LDA run on SnRhZr6 [Pm-3, No. 200] finished: V/N = 20 Å3/atom
PBEsol run on Nb2V2CN3 [P2/m] finished: bulk modulus K = 332 GPa
PBEsol run on TiFe2Si [Fm-3m] finished: lowest q = 0 optical phonon frequency ν_opt (minus sign if imaginary) = 300.7 cm^-1
PBEsol run on InZnAuSc [F-43m, No. 216] finished: electronic density of states near the Fermi level (within about 0.2 eV) = 0.332 states/eV per atom, avg. Fermi velocity v_F = 7.700 10⁵ m/s, Hill-averaged shear modulus G_H = 29.06 GPa, VRH Young's modulus = 79.62 GPa, single-crystal elastic constant C11 = 116.5 GPa, single-crystal elastic constant C12 = 94.94 GPa
rSCAN run on Ag2Mg2Ba [I4/mmm, No. 139] (remark: doubtful: it includes the strain energy of another functional's geometry) finished: formation energy per atom = -0.2 eV atom⁻¹
PBEsol run on SnSi13 [R3m, No. 160] finished: single-crystal elastic constant C44 = 47.35 GPa, Hill-averaged Poisson ratio = 0.257, estimated Vickers hardness (empirical correlation) = 7.594 GPa, polycrystalline longitudinal sound velocity = 7.489 km/s, transverse wave speed c_T in a polycrystalline solid = 4.281 km/s, elastic-constant Debye temperature T_D = 514.0 K
r2SCAN run on AgGdO2 [R-3m, No. 166] finished: lowest q = 0 optical phonon frequency ν_opt (minus sign if imaginary) = 79.29 cm^-1
PET-OMat-S (machine-learned potential) run on Ga3AlN4 [R3m], +0.8% uniaxial strain along [11-20] finished: strain energy = 0.674 meV/atom, σ_uniaxial (tensile > 0) = 2.304 GPa
r2SCAN run on Sc2Te2Se [Cc, No. 9], +4.5% shear deformation between [010] and [001] (remark: without LO-TO splitting) finished: highest optical phonon frequency at Γ = 276 cm^-1
r2SCAN run on YScAg4 [C2/m], +1% biaxial strain in the (010) plane finished: electronic density of states near the Fermi level (within about 0.2 eV) = 0.387 states/eV per atom, strain energy = 1.356 meV/atom, direction-averaged in-plane stress σ_ip (positive for tension) = 1.118 GPa
r2SCAN+D3(BJ)+SOC run on lanthanum fluorosulfide [Pnma, No. 62] finished: V/N = 22 Å3/atom [lab value: LaSF (P4/nmm): volume 19.09 Å³/atom (diffraction)]
MACE-MPA-0 (machine-learned potential) run on MgHg4O5 [I-4] (remark: doubtful: the cell is unstable against strain in DFT) finished: Hill-averaged shear modulus G_H = 14.44 GPa, VRH Young's modulus = 41.17 GPa, single-crystal elastic constant C11 = 107.9 GPa, single-crystal elastic constant C12 = 81.36 GPa, single-crystal elastic constant C13 = 88.61 GPa, single-crystal elastic constant C33 = 102.0 GPa
vdW-DF run on SrBaNBr [R3m, No. 160] finished: effective mass of electrons = 0.29 m₀
r2SCAN run on CaRbAt3 [P63/mmc, No. 194] finished: mass density = 5.037 g/cm³, mean NN distance = 3.434 Å, unit cell dimension a = 8.645 Å, lattice constant c = 7.696 Å, mean bond length between the Rb site and its 12 nearest neighbours = 4.435 Å
HSE06 run on AgRaSF [P4/nmm, No. 129] finished: V/N = 22 Å3/atom
PBEsol run on Mo3N [P6322] finished: V/N = 13 Å3/atom
PET-MAD-S 1.6+D3(BJ) (machine-learned potential) run on K2CsBr3 [P-3m1, No. 164] finished: bulk modulus K = 15 GPa
SevenNet-l3i5 (machine-learned potential) run on V3GaO8 [Cm], -3.6% uniaxial strain along [010] finished: lowest q = 0 optical phonon frequency ν_opt (minus sign if imaginary) = 100.5 cm^-1
r2SCAN run on Cd4SnS5 [I4/mmm] finished: unit cell dimension a = 3.918 Å, lattice constant c = 27.46 Å, mass density = 5.740 g/cm³, mean NN distance = 2.707 Å
PET-OMAD-S (machine-learned potential) run on ScCdAlO4 [R3m] finished: single-crystal elastic constant C44 = 20.35 GPa, Hill-averaged Poisson ratio = 0.393, polycrystalline longitudinal sound velocity = 6.554 km/s, transverse wave speed c_T in a polycrystalline solid = 2.750 km/s, elastic-constant Debye temperature T_D = 407.4 K
r2SCAN run on Ga2Au3Ba [P6/mmm, No. 191], cell parameters taken from BaPd3Ga2 finished: lowest q = 0 optical phonon frequency ν_opt (minus sign if imaginary) = 48.05 cm^-1, basal-plane resistivity due to electron-phonon scattering at 300 K = 51.71 micro-ohm cm, phonon-limited resistivity along the c axis at 300 K = 21.80 micro-ohm cm, EPC constant λ = 0.841, electronic mean free path at T = 300 K = 4.113 nm
r2SCAN run on NbMoB2 [Amm2] finished: mass density = 8.071 g/cm³, mean NN distance = 2.111 Å, unit cell dimension a = 3.119 Å, length of lattice vector b = 3.227 Å, lattice constant c = 8.606 Å, mean bond length between the Nb site and its 7 nearest neighbours = 2.402 Å
PET-MAD-S 1.6 (machine-learned potential) run on Au2CaSi [R-3m, No. 166] finished: Hill-averaged shear modulus G_H = 28.81 GPa, VRH Young's modulus = 75.81 GPa, single-crystal elastic constant C11 = 136.2 GPa, single-crystal elastic constant C12 = 59.10 GPa, single-crystal elastic constant C13 = 47.98 GPa, single-crystal elastic constant C33 = 72.36 GPa
PBEsol run on In3Ni2 [P-3m1, No. 164] (remark: without LO-TO splitting) finished: highest optical phonon frequency at Γ = 211 cm^-1
PBEsol run on In2Co2LaB [P4/mmm, No. 123] finished: lowest q = 0 optical phonon frequency ν_opt (minus sign if imaginary) = 91.59 cm^-1
HSE12s run on cubic perovskite MoBaO3, uniaxial strain ∥ [001]: +1% finished: V/N = 13 Å3/atom
r2SCAN+SOC run on AlCuIrHf [F-43m, No. 216] finished: electronic density of states near the Fermi level (within about 0.2 eV) = 0.579 states/eV per atom, avg. Fermi velocity v_F = 4.081 10⁵ m/s
HSE06 run on V2MoN3 [R32] (remark: without LO-TO splitting) finished: highest optical phonon frequency at Γ = 672 cm^-1
HSE06 run on IrBaGe [P4/nmm, No. 129], (001) plane strained biaxially by +3% (remark: doubtful: it relaxed to a cell whose proportions differ from the given one's by over 8%) finished: lowest q = 0 optical phonon frequency ν_opt (minus sign if imaginary) = 64.66 cm^-1
PET-MAD-S 1.6+D3(BJ) (machine-learned potential) run on K2ThSnS4 [P2/m] finished: formation energy per atom = -1.7 eV atom⁻¹
r2SCAN+D3(BJ) run on Ba3GeS2O3 [R3m, No. 160] finished: orientationally averaged effective hole mass (harmonic average) = 0.822 m₀
optB88-vdW run on Ga7P4As3 [R3m, No. 160] (remark: doubtful: it includes the strain energy of another functional's geometry) finished: formation energy per atom = -0.4 eV atom⁻¹